Calculated properties

We ran HSE06@PBE on ordered Ge₀.₅Si₀.₅O₂ (space group P321) (-1.6% (0001) biaxial strain) and found that its calculated minimum direct band gap is 5.993 eV.
We ran HSE06@PBE on ordered Mg₀.₅Zn₀.₅O (space group R3m) (uniaxial [112̄0] strain of -1.2%) and found that its calculated minimum direct band gap is 3.324 eV. When Mg0.5Zn0.5O (alloy, P63mc) is measured, the band gap is 4.5 eV (film).
We ran HSE06@PBE on a 2D sheet of ordered WSe₀.₅Te₁.₅ (uniaxial strain of +0.75% in the sheet plane, transverse to the shortest primitive vector) and found that its calculated minimum direct band gap is 1.640 eV.
When β-quartz GeO₂ is calculated with DFT-PBEsol, the calculated minimum direct band gap is 3.017 eV. In the lab, GeO2 (rutile, P42/mnm) shows a band gap of 4.68 eV (10 K, optical absorption).
We ran TPSS on SnSi₅C₆ (space group Cm) and found that its calculated minimum direct band gap is 2.328 eV.
We ran HSE06@PBE on PbSiO₄ (space group Pmn2₁) and found that its calculated minimum direct band gap is 1.254 eV.
When KScTi2O6 (space group Pmm2) is calculated with PBEsol+U, the calculated minimum direct band gap is 3.549 eV.
When Ca₂PbP₂ (space group P4̄m2) is calculated with DFT-HSE06, the calculated minimum direct band gap is 0.986 eV.
We ran HSE06@PBE on Mg₂SnGeO₆ (space group R3) (under +2.25% shear between [0001] and [112̄0]) and found that its calculated minimum direct band gap is 4.721 eV.
When zinc blende AlP (uniaxial ε_[110] = +1.6%, ε_⊥ = 0) is calculated with B3LYP, the calculated minimum direct band gap is 4.458 eV. Experimentally, unstrained AlP (cubic, F-43m) has a smallest direct gap of 3.6 eV (4.2 K, at Γ point).
We ran DFT (LDA) on a 2D sheet of CuBr and found that its calculated minimum direct band gap is 1.983 eV.
When CsAgF₂ (space group R3̄m) is calculated with PBEsol+U, the calculated minimum direct band gap is 1.877 eV.
We ran DFT-r2SCAN on ordered GaP₀.₈As₀.₂ (space group R3m) and found that its calculated minimum direct band gap is 1.789 eV. In experiments on GaP0.8As0.2 (alloy, F-43m), the smallest direct gap is 2.44 eV (polycrystal, 1e+17 carriers per cm³, 300 K, electroreflectance).
When rock-salt PbTe (space group Fm-3m) is calculated with DFT-PBE, the calculated minimum direct band gap is 0.832 eV. In the lab, PbTe (Fm-3m) shows a smallest direct gap of 0.32 eV (rocksalt, 300 K, direct).
When β-InSe is calculated with DFT-HSE06, the calculated minimum direct band gap is 1.015 eV. In experiments on InSe (P63/mmc), the band gap is 1.34 eV (single crystal, 17 K, optical absorption edge).
We ran DFT-r2SCAN on BaSrZrTiO₆ (space group Pmm2) (+3% (001) biaxial strain) and found that its calculated minimum direct band gap is 2.994 eV.